Calculations on hexagonal Pt3Cu in P-6m2, No. 187 with GGA-PBEsol yield a resistivity at 300 K of 8.2 μΩ cm.

Calculations on Lu in P63/mmc with r2SCAN meta-GGA yield a resistivity at 300 K of 51.1 μΩ cm. Measurements on it find a resistivity of 58.2 μΩ cm (polycrystal, 295 K, handbook value).

With r2SCAN meta-GGA, we obtain for trigonal HfNbCN in P3m1, No. 156 a resistivity at 300 K of 26.0 μΩ cm.

With r2SCAN meta-GGA, we obtain for hexagonal VB2 ([0001]–[11-20] shear strain: +6.75%) a resistivity at 300 K of 8.9 μΩ cm. As measured, unstrained VB2 (AlB2 type, P6/mmm) has a resistivity of 23 μΩ cm.

Calculations on Os in P63/mmc with GGA-PBEsol yield a resistivity at 300 K of 6.9 μΩ cm. In the lab, it shows a resistivity of 9.5 μΩ cm (hexagonal, 298 K).

With GGA-PBEsol, we obtain for tetragonal TiCu2Al in P4mm, No. 99 a resistivity at 300 K of 23.6 μΩ cm.

With GGA-PBEsol, we obtain for tetragonal TiTaNb2C4 in I-4m2, No. 119 a resistivity at 300 K of 18.4 μΩ cm.

With r2SCAN meta-GGA, we obtain for Al in Fm-3m (-0.75% biaxial strain in the (001) plane) (remark: doubtful: the k-mesh, or the interpolation on it, may be too coarse) a resistivity at 300 K of 2.0 μΩ cm. In experiments on unstrained Al (fcc, Fm-3m), the resistivity is 2.65 μΩ cm (300 K).

With GGA-PBEsol, we obtain for Pt (-1.6% [110] uniaxial strain) a resistivity at 300 K of 8.0 μΩ cm. In experiments on unstrained Pt (face-centered cubic, Fm-3m), the resistivity is 10.6 μΩ cm.

With GGA-PBEsol, we obtain for delta-HfN (pressurized to 20 GPa) (remark: doubtful) a resistivity at 300 K of 8.6 μΩ cm. As measured, HfN (fcc, Fm-3m) at ambient pressure has a resistivity of 33 μΩ cm.

With GGA-PBEsol, we obtain for tetragonal Ru2Ti3 in I4/mmm, No. 139 (same cell size and shape as Ru2Al3) a resistivity at 300 K of 9.6 μΩ cm.

Calculations on rock-salt ScSb (under biaxial strain of +1% in the (110) plane) with r2SCAN meta-GGA yield a resistivity at 300 K of 17.6 μΩ cm.

With GGA-PBEsol, we obtain for tetragonal LaRuC in P4/nmm, No. 129 a resistivity at 300 K of 70.5 μΩ cm.

Calculations on trigonal WMoCSi in P3m1, No. 156 with GGA-PBEsol yield a resistivity at 300 K of 20.3 μΩ cm.

With GGA-PBEsol, we obtain for NbTiCN in P3m1 a resistivity at 300 K of 70.6 μΩ cm.

Calculations on α-Ta (under biaxial strain of +2% in the (001) plane) with r2SCAN meta-GGA yield a resistivity at 300 K of 16.2 μΩ cm. When unstrained Ta (Im-3m) is measured, the resistivity is 12.4 μΩ cm (bulk).

Calculations on B2 YAu with GGA-PBEsol (remark: doubtful) yield a resistivity at 300 K of 29.3 μΩ cm.

Calculations on tetragonal MoTaW2 in P4/mmm, No. 123 with GGA-PBEsol yield a resistivity at 300 K of 4.0 μΩ cm.

Calculations on cubic WRe in Pm-3m, No. 221 with r2SCAN meta-GGA yield a resistivity at 300 K of 19.0 μΩ cm.

Calculations on CsCl-type ZrRu (pressurized to 8 GPa) with r2SCAN meta-GGA yield a resistivity at 300 K of 5.6 μΩ cm.

With r2SCAN meta-GGA, we obtain for trigonal TaNbC2 in P-3m1, No. 164 a resistivity at 300 K of 30.9 μΩ cm.

With r2SCAN meta-GGA, we obtain for Pd in Fm-3m (+1.5% biaxial strain in the (001) plane) a resistivity at 300 K of 9.9 μΩ cm. In the lab, unstrained Pd (Fm-3m) shows a resistivity of 10.8 μΩ cm (bulk value).

Calculations on orthorhombic Ta2MoCN2 in Amm2, No. 38 with r2SCAN meta-GGA yield a resistivity at 300 K of 15.6 μΩ cm.

With r2SCAN meta-GGA, we obtain for hexagonal close-packed Zn (pressurized to 10 GPa) a resistivity at 300 K of 5.5 μΩ cm. Experimentally, Zn (P63/mmc) at ambient pressure has a resistivity of 5.92 μΩ cm (298 K, conductivity).